Within RPBE, tantalum (Im3̄m) is found to have a lattice constant a of 3.337 Å. As measured, it has a = 3.31 Å (bcc).
Within r2SCAN+rVV10, wurtzite AlN with 16.7% Zn and 16.7% Si on the cation sublattice ((0001) epitaxial film, -2% biaxial strain, alloy modeled by one Al₃₂Zn₈Si₈N₄₈ SQS) (remark: not checked against measurements) is found to have an a of 3.036 Å and a c-axis lattice parameter of 5.052 Å.
SrO (halite structure) (stress-free, space group Fm-3m, pseudocubic axes a ≤ b ≤ c) was studied in r2SCAN+rVV10, where its lattice constant a equals 5.142 Å, its unit cell parameter b equals 5.142 Å, its c-axis lattice constant equals 5.142 Å and its formula unit volume Vfu equals 33.99 Å^3.
Cu₂TiAl (Fm3̄m) was studied in RPBE, where its lattice constant a equals 6.0898 Å. Experimentally, Cu2TiAl (Fm-3m) has a = 6.024 Å (diffraction).
Within DFT-r2SCAN, Zn/Si co-doped zinc-blende AlN (4.17% Zn and 4.17% Si, as fractions of cation sites) (zero external stress, random alloy modelled by one Al₄₄Zn₂Si₂N₄₈ SQS) (remark: not checked against measurements) is found to have an a of 4.370 Å.
Within DFT-r2SCAN, ZB Ga₀.₇₅Sc₀.₂₅N containing 8.33% gadolinium (cation basis) (zero external stress, random alloy modelled by one Ga₃₂Sc₁₂Gd₄N₄₈ SQS) (remark: not checked against measurements) is found to have an a of 4.661 Å.
layered hexagonal phase of Al₀.₆₇Sc₀.₃₃N with a lutetium cation fraction of 4.17%, constrained to stay flat (zero external stress, random alloy modelled by one Al₃₀Sc₁₆Lu₂N₄₈ SQS) was studied in DFT-PBEsol (remark: not checked against measurements), where its a equals 3.456 Å and its c-axis lattice parameter equals 4.307 Å.
Within DFT-r2SCAN, layered h-ZnO (constrained to planar sheets) (epitaxially strained to the (0001) plane of the wurtzite phase at +1% biaxial strain) (remark: not checked against measurements) is found to have an a of 3.268 Å and a c-axis lattice parameter of 4.794 Å.
fluorite-type AuGa₂ was studied in DFT-r2SCAN, where its lattice constant a equals 6.098 Å. When it is measured, a = 6.075 Å (fluorite type).
a rutile TiO₂/SnO₂ (100) superlattice (alternating slabs of 3 and 3 cation planes, no applied stress, P2, directions indexed on the ideal rutile cell) was studied in DFT-PBEsol (remark: not checked against measurements), where its lattice constant a equals 4.696 Å, its unit cell parameter b equals 4.677 Å, its c-axis lattice constant equals 3.095 Å, its formula unit volume Vfu equals 33.98 Å^3 and its largest absolute difference between a cell angle and 90° equals 0.2 degrees.
layered hexagonal phase of Al₀.₈₃Sc₀.₁₇N with a lutetium cation fraction of 2.08%, constrained to stay flat (zero external stress, random alloy modelled by one Al₃₉Sc₈LuN₄₈ SQS) was studied in r2SCAN+rVV10 (remark: not checked against measurements), where its a equals 3.374 Å and its c-axis lattice parameter equals 4.227 Å.
Within DFT (LDA), wurtzite AlN with 16.7% Zn and 16.7% Zr on the cation sublattice ((0001) epitaxial film, 0% biaxial strain, alloy modeled by one Al₃₂Zn₈Zr₈N₄₈ SQS) (remark: not checked against measurements) is found to have an a of 3.200 Å and a c-axis lattice parameter of 5.010 Å.
Ba-doped polar orthorhombic ZrO₂ (Pca2₁) with Ba on 3.12% of cation sites and charge-compensating vacancies on 1.56% of O sites ((111) epitaxial film, +1% biaxial strain, alloy modeled by one Zr₃₁BaO₆₃ SQS) was studied in DFT-r2SCAN (remark: not checked against measurements), where its a equals 5.331 Å, its b-axis lattice parameter equals 5.095 Å and its c-axis lattice parameter equals 5.139 Å.
Within DFT-PBEsol, RP Sr₂TiO₄ (I4/mmm film, (001) orientation, biaxial strain of 0%, a ≤ b along the ideal Ruddlesden-Popper axes) (remark: not checked against measurements) is found to have a lattice constant a of 3.872 Å, a unit cell parameter b of 3.872 Å, a c-axis lattice constant of 12.498 Å, a formula unit volume Vfu of 93.69 Å^3 and an average bond angle at the anions bridging octahedra of 180.0 degrees.
Sc-doped, O-deficient Pca2_1 HfO₂ with Sc on 6.25% of cation sites and O vacancies on 1.56% (charge-compensating) plus 1.56% (uncompensated) of the O sites (zero external stress, random alloy modelled by one Hf₃₀Sc₂O₆₂ SQS) was studied in DFT-PBEsol (remark: not checked against measurements), where its a equals 5.217 Å, its b-axis lattice parameter equals 5.013 Å and its c-axis lattice parameter equals 5.046 Å.
Rh2As (Fm-3m) was studied in DFT-PBEsol, where its lattice constant a equals 5.6644 Å. In experiments on it, a = 5.674 Å (α, anti-CaF2 type (C1)).
rs-GaN doped with 4.17 cation% Mg and 4.17 anion% O (zero external stress, random alloy modelled by one Ga₄₆Mg₂N₄₆O₂ SQS) was studied in r2SCAN+rVV10 (remark: not checked against measurements), where its a equals 4.213 Å.
Ge,Ti-codoped polar orthorhombic ZrO₂ (Pca2₁) with 3.12% Ge and 3.12% Ti on the cation sites (zero external stress, random alloy modelled by one Zr₃₀GeTiO₆₄ SQS) was studied in DFT-PBEsol (remark: not checked against measurements), where its a equals 5.265 Å, its b-axis lattice parameter equals 5.032 Å and its c-axis lattice parameter equals 5.058 Å.
gallium (Cmcm) was studied in RPBE (remark: the lattice has imaginary phonons at 295 K in one or more functionals), where its lattice constant a equals 2.846 Å, its unit-cell parameter b equals 8.2643 Å and its c-axis lattice parameter equals 3.3895 Å. In experiments on it, a = 2.9, b = 8.13, c = 3.17 Å (257 K, diffraction, on the paper's own axes).
layer-ordered wurtzite GaN with Sc on 50% of cation sites, all in every second (0001) cation layer (no external stress, supercell composition Ga₂₄Sc₂₄N₄₈) was studied in DFT-r2SCAN, where its a equals 3.366 Å and its c-axis lattice parameter equals 5.252 Å.
a (001) TiO₂/ZrO₂ SL (anatase) (3 and 1 cation planes in turn, stress-free, space group P21, the ideal anatase cell's axes a ≤ b) was studied in DFT (LDA) (remark: not checked against measurements), where its lattice constant a equals 3.795 Å, its unit cell parameter b equals 3.795 Å, its c-axis lattice constant equals 9.768 Å, its formula unit volume Vfu equals 35.17 Å^3 and its largest absolute difference between a cell angle and 90° equals 0.1 degrees.
layered hexagonal phase of AlN with an indium cation fraction of 16.7%, constrained to stay flat (epitaxially strained to the (0001) plane of the wurtzite phase at -2% biaxial strain, single Al₄₀In₈N₄₈ SQS) was studied in r2SCAN+rVV10 (remark: not checked against measurements), where its a equals 3.109 Å and its c-axis lattice parameter equals 4.918 Å.
Within DFT (LDA), w-ZnO containing uncompensated V_O at 2.08% of the O sites (no external stress, supercell composition Zn₄₈O₄₇) (remark: not checked against measurements) is found to have an a of 3.177 Å and a c-axis lattice parameter of 5.136 Å.
a random diamond-cubic Ge0.833Sn0.167 alloy was studied in DFT-r2SCAN, where its a equals 5.828 Å, its mean nearest-neighbour Ge-Ge distance equals 2.479 Å, its Ge-Sn bond length (average) equals 2.620 Å and its mean nearest-neighbour Sn-Sn distance equals 2.760 Å.